- spinel ZnCr2O4: r²SCAN+D3 isotropic shear modulus 75.5 GPa, isotropic Young's modulus 202 GPa, isotropic Poisson's ratio 0.335, elastic constant C11 282 GPa, elastic constant C12 165 GPa, elastic constant C13 165 GPa
- zinc-blende GaSb [F-43m]: vdW-DF2 isotropic shear modulus 22.8 GPa, isotropic Young's modulus 55.3 GPa, isotropic Poisson's ratio 0.216, elastic constant C11 54.1 GPa, elastic constant C12 21.7 GPa, elastic constant C13 21.7 GPa; vs observed: shear modulus 34.2 GPa (isotropic average of measured elastic constants), Young's modulus 76 GPa (cubic, 298 K), Poisson's ratio 0.31 (zincblende), C11 89.7 GPa (302 K, ultrasonic pulse-echo), C12 40.33 GPa (298 K, ultrasonic wave velocities)
- Bi2Ge3O9 [P63/m, hexagonal]: vdW-DF-cx isotropic shear modulus 31.8 GPa, isotropic Young's modulus 79.1 GPa, isotropic Poisson's ratio 0.245, elastic constant C11 107 GPa, elastic constant C12 20.5 GPa, elastic constant C13 32.7 GPa
- V2AlC MAX phase: AM05 isotropic shear modulus 143 GPa, isotropic Young's modulus 341 GPa, isotropic Poisson's ratio 0.192, elastic constant C11 364 GPa, elastic constant C12 78.9 GPa, elastic constant C13 108 GPa; vs observed: shear modulus 116 GPa (polycrystal, ultrasonic speeds of sound), Young's modulus 277 GPa (polycrystal, sound velocity), Poisson's ratio 0.2 (211 MAX phase)